cuprite red copper oxide | PBEsol | volume: 12.6 Å³/atom; vs measured: volume = 12.96 Å³/atom (diffraction)
KBiS2 (space group R-3m) | PBEsol | volume: 26.6 Å³/atom; vs measured: volume = 27.18 Å³/atom (293 K, diffraction)
Ti3Ta3Al2 (space group R32, no. 155) | PBEsol | volume: 16.6 Å³/atom
palladium ditelluride (PdTe2) (space group P-3m1, no. 164), uniaxial strain ε = -1.5% along [11-20] | WC | volume: 24.4 Å³/atom; vs measured: unstrained PdTe2 (P-3m1): volume = 23.90 Å³/atom (113 K, diffraction)
AgGa (space group P-6m2, no. 187) | PET-MAD-S 1.6 (machine-learned potential) | volume: 17.2 Å³/atom; vs measured: AgGa (Pm-3m): volume = 15.94 Å³/atom (diffraction)
NiZn3 (space group P4/mmm, no. 123) | PBEsol | volume: 12.7 Å³/atom
cubic zinc monosulfide, +2.4% equibiaxial strain in (001) | r²SCAN | volume: 19.9 Å³/atom; vs measured: unstrained ZnS (F-43m): volume = 19.78 Å³/atom (diffraction)
hcp Mg (space group P63/mmc) | PBE | volume: 22.9 Å³/atom; vs measured: volume = 23.24 Å³/atom (diffraction)
B1 cadmium(II) telluride | PBEsol | volume: 27.0 Å³/atom; vs measured: CdTe (F-43m): volume = 34.01 Å³/atom (diffraction)
GeSnC2 (space group P-4m2) | PBEsol | volume: 13.8 Å³/atom
V3N (space group P6322, no. 182) | MACE-MPA-0 (machine-learned potential) | volume: 11.7 Å³/atom
LuAuGe (space group P63mc, no. 186), +4.5% equibiaxial strain in (0001) | PET-OMAD-S (machine-learned potential) | volume: 20.7 Å³/atom; vs measured: unstrained LuAuGe (P63mc): volume = 19.68 Å³/atom (diffraction)
Cs2ClF (space group P4/mmm, no. 123) | LDA | volume: 33.2 Å³/atom
CaGa (space group Cmcm) | PBE | volume: 25.8 Å³/atom
rock-salt TiN (space group Fm-3m), at 6 GPa | PET-MAD-S 1.6 (machine-learned potential) | volume: 9.3 Å³/atom; vs measured: TiN (Fm-3m) at ambient pressure: volume = 9.51 Å³/atom (diffraction)
gallium monoarsenide (GaAs) | vdW-DF-cx | volume: 22.9 Å³/atom; vs measured: volume = 22.59 Å³/atom (diffraction)
AlBAs2 (space group P3m1) | PET-OMAD-S (machine-learned potential) | volume: 18.1 Å³/atom
indium monophosphide (InP) | WC | volume: 25.9 Å³/atom; vs measured: volume = 25.27 Å³/atom (diffraction)
galena (PbS) (space group Fm-3m), -1.5% biaxial strain in the (111) plane | PBEsol | volume: 25.3 Å³/atom; vs measured: unstrained PbS (Fm-3m): volume = 25.98 Å³/atom (200 K, diffraction)
Ta2VTiC2 (space group P3m1, no. 156) | r²SCAN | volume: 12.9 Å³/atom
rhombohedral Bi (space group R-3m), at 1 GPa | LDA | volume: 33.1 Å³/atom; vs measured: Bi (R-3m) at ambient pressure: volume = 35.38 Å³/atom (diffraction)
fluorite cadmium difluoride, +0.8% equibiaxial strain in (001) | PET-OMat-S (machine-learned potential) | volume: 13.9 Å³/atom; vs measured: unstrained CdF2 (Fm-3m): volume = 13.03 Å³/atom (diffraction)
BaSr3F8 (space group Pm-3m) | PBEsol | volume: 16.8 Å³/atom
sodium antimony hexafluoride (NaSbF6) (space group Fm-3m, no. 225), at 6 gigapascals | LDA | volume: 15.2 Å³/atom; vs measured: NaSbF6 (Fm-3m) at ambient pressure: volume = 17.13 Å³/atom (diffraction)